GeSi₅C₆ (No. 156), at 2 GPa
functional: GFN1-xTB (tight binding)
mean atomic volume: 11.3 Å^3/atom

ZrSeTe (No. 6)
functional: PBE+D3(BJ)
mean atomic volume: 27.1 Å^3/atom

ordered Na₀.₅Li₀.₅ScTe₂ (No. 123)
functional: PET-OMAD-S (machine-learned potential)
mean atomic volume: 25.5 Å^3/atom

CrB-type yttrium monosilicide (No. 63), -2.4% biaxial strain in the (100) plane
functional: DFT (PBE)
mean atomic volume: 21.0 Å^3/atom

intermetallic Zr₂CuAuIn (No. 65)
functional: AM05
mean atomic volume: 18.8 Å^3/atom

SnSSe (No. 156)
functional: DFT-LDA
mean atomic volume: 23.6 Å^3/atom

CoCuAl2 (R3m)
functional: EAM (force field)
remark: doubtful: it relaxed to a cell whose proportions differ from the given one's by over 8%
mean atomic volume: 14.0 Å^3/atom

zirconium telluride (Zr₂Te₃) (No. 148), +1% uniaxial strain along [0001]
functional: MACE-MPA-0 (machine-learned potential)
mean atomic volume: 28.8 Å^3/atom

ordered In₀.₅Ga₀.₅ClBr (No. 12)
functional: rev-vdW-DF2
mean atomic volume: 26.9 Å^3/atom

D022 titanium trialuminide
functional: r2SCAN meta-GGA
mean atomic volume: 15.6 Å^3/atom

PdPtSn8 (C222), -1.5% uniaxial strain along [100]
functional: DFT (PBE)
mean atomic volume: 25.3 Å^3/atom

cubic tungstic oxide, +0.8% biaxial strain in the (111) plane
functional: PET-OMAD-S (machine-learned potential)
mean atomic volume: 13.9 Å^3/atom
observed: unstrained WO3 (P21/c): volume 13.24 Å³/atom (diffraction)